First-principles data

formula & space group & system & measured & theory & cell volume per atom [Å³ per atom] \\
\hline
LiIrSn2 intermetallic & Cmcm & - & - & r2SCAN & 20.1 \\
GeAsSe & Pnna & - & volume = 24.94 Å³/atom (diffraction) & r2SCAN+D4 & 25.9 \\
Pb15BiTe16 (lead bismuth telluride) & Im-3m & - & - & HSEsol & 33.3 \\
Au(SO2)(AsF6) & P2_1/c & - & - & r2SCAN & 16.5 \\
Cu32N (copper nitride) & Pm-3m & spin polarization neglected & - & r2SCAN & 11.4 \\
Sc5Si4 & Cmce & - & - & r2SCAN & 19.3 \\
NaSi2N3 & Cmc2_1 & - & volume = 10.59 Å³/atom (293 K, diffraction) & HSE06+D3 & 10.3 \\
scheelite SrWO4 & I41/a & - & - & PBEsol & 14.4 \\
Ta5Mo2 intermetallic & I4/mmm & - & - & r2SCAN & 17.3 \\
FeSbS & P2_1/c & - & volume = 16.59 Å³/atom (diffraction) & r2SCANh & 16.3 \\
Na3PtIn3O8 (sodium platinum indium oxide) & C2/m & - & - & r2SCAN & 12.9 \\
TcGaSi (technetium gallium silicide) & I4/mmm & - & - & r2SCAN & 14.9 \\
Cd2GeAs4 & Pnma & - & volume = 24.12 Å³/atom (diffraction) & r2SCAN & 24.8 \\
Bi16Sn15WO56 (bismuth tin tungsten oxide) & P-1 & - & - & r2SCAN & 13.8 \\
Ta & Im-3m & - & volume = 18.01 Å³/atom (diffraction) & r2SCAN+rVV10 & 17.9 \\
V3W2Mo intermetallic & P-3m1 & - & - & r2SCAN & 14.4 \\